Computed values

- YSc$_6$Se$_8$ (space group Immm, orthorhombic): DFT (r2SCAN) transparency bandwidth above the lowest plasmon energy 0.00 eV, hyperbolic bandwidth 0.00 eV, chroma C* 30, perceptual lightness L* 36, CIELAB red–green component 14, colour coordinate b* -26
- WMoO2S2 (space group Pmc21), (001) surface: r2SCAN+rVV10 (remark: may be polar) E$_{surf}$ 0.30 J/m^2
- TlSb2I3 (space group C2/m): r2SCAN+rVV10 D$_{calc}$ 5.90 g/cm^3, energy relative to the most stable decomposition products 63 meV atom⁻¹, cohesive energy E$_c$ 2.38 eV per atom
- NiPtO$_3$ (space group C2/m, monoclinic): r2SCAN+U total magnetic moment per atom 0.00 Bohr magnetons per atom
- nickel metavanadate (space group P2$_1$/c, monoclinic), (11$\bar{1}$) face: r2SCAN+U E$_{surf}$ 0.64 J/m^2
- CuGeSbTeSe$_2$ (space group R3m, rhombohedral): an independent-particle absorption spectrum (r2SCAN, shifted to HSE06's gap) calculated optical absorption edge minus bandgap 0.16 eV, double refraction for 589 nm light 1.656, index of refraction at 589 nm 4.85
- Sc$_4$AsTe$_3$ (space group Cmmm, orthorhombic): the Boltzmann equation for a metal (r2SCAN, scaled by Ziman's formula, with PBEsol's spin-orbit correction) phonon-limited resistivity at 77 K from the Ziman formula (r2SCAN, including any spin-orbit correction) 7.44 μΩ-cm
- Ni12B3P (space group Pm), (110) surface, no spin: DFT-PBEsol E$_{surf}$ 2.43 J/m^2
- CdSb$_2$Se$_2$S$_2$ (space group R$\bar{3}$m, rhombohedral), gap: G0W0, wavelength: 365, period: 100, width: 30, height: 150: Meep, on r2SCAN+D4 with the gap of G0W0 from r2SCAN wire-grid extinction ratio (ER) at λ = 365 nm 54.3 dB, pass-axis transmittance of the wire grid at 365 nm 57 %
- ordered Zr$_{0.5}$Ti$_{0.5}$N (space group I4$_1$/amd, tetragonal): DFT (r2SCAN) volume 10.9 Å3/atom
- ordered Mg$_{0.75}$Zn$_{0.25}$O$_2$ (space group R$\bar{3}$, rhombohedral): DFT (r2SCAN) G 88 GPa, Young's modulus E 221 GPa
- CsSrH$_3$ (space group Pm$\bar{3}$m, cubic): r2SCAN+rVV10 G 16 GPa, Young's modulus E 39 GPa
- ZnAl2GeSb4 (space group I-42m), temperature: 300: derived from AMSET without the carriers' screening of phonons (r2SCAN's bands fitted to HSE06's, with spin-orbit coupling), and from the phonons' Boltzmann equation (r2SCAN) ZT_max (n-type, T = 600 K, κ$_{ph}$ scaled from 300 K) 0.21
- PoTe2 (space group P-3m1): r2SCAN+rVV10 total magnetic moment per atom 0.00 Bohr magnetons per atom
- LuVIr2SbAs (space group P-4m2), temperature: 300: DFT (r2SCAN) κ$_L$ along the highest-κ direction at room temperature (r2SCAN, BTE) 10.44 W/mK, directionally averaged lattice thermal conductivity κ$_l$ at room temperature for a monoisotopic composition (Peierls–Boltzmann equation, r2SCAN) 10.07 W/mK, 4ph scattering rate Γ$_{4ph}$ normalised by the total rate for heat-carrying modes at room temperature (BTE with r2SCAN force constants) 4.0 %, phonon mean-free-path at a normalised accumulated thermal conductivity of 0.5 at room temperature (Peierls–Boltzmann equation, r²SCAN) 56.4 nm, BTE-calculated LTC along the a axis at room temperature using r2SCAN 10.44 W/mK, phonon thermal conductivity along b at room temperature from r²SCAN Boltzmann transport calculations 10.44 W/mK
- Cu$_3$O (space group P4$_2$/nnm, tetragonal): DFT (r2SCAN) D$_{calc}$ 7.10 g/cm^3, energy relative to the most stable decomposition products 105 meV atom⁻¹, cohesive energy E$_c$ 3.91 eV per atom
- CsRb$_2$Fe$_8$Te$_8$ (space group Immm, orthorhombic): DFT (r2SCAN) volume 29.6 Å3/atom
- Mn3Te (space group P-1): DFT (r2SCAN) (remark: the magnetic order is undecided) largest local moment 3.87 Bohr magnetons, μ_0M_s 0.00 T, magnitude of the spin polarization at the Fermi level 0.00 %
- aluminum orthoborate (space group P2$_1$/c, monoclinic): DFT (r2SCAN) bulk elastic modulus 247 GPa [experiment: AlBO3 (R-3c): bulk modulus = 207.2 GPa (synchrotron powder XRD in a diamond anvil cell at room temperature)]
- Sc2CuN (space group I4mm): DFT (r2SCAN) total magnetic moment per atom 0.00 Bohr magnetons per atom
- NaYVWO6 (space group P21): r2SCAN+U bulk elastic modulus 148 GPa
- CoCu2Ga2 (space group I4/mmm), (103) surface: DFT (r2SCAN) WF 4.51 eV
- Ba$_3$Yb$_2$Co$_2$N$_4$ (space group Pccn, orthorhombic): DFT (r2SCAN) volume 20.9 Å3/atom
- Sr$_2$PdO$_3$ (space group Immm, orthorhombic): r2SCAN+rVV10 D$_{calc}$ 6.13 g/cm^3, energy relative to the most stable decomposition products -39 meV atom⁻¹, cohesive energy E$_c$ 5.14 eV per atom [experiment: density = 6.06 g/cm³ (X-ray density, X-ray powder diffraction)]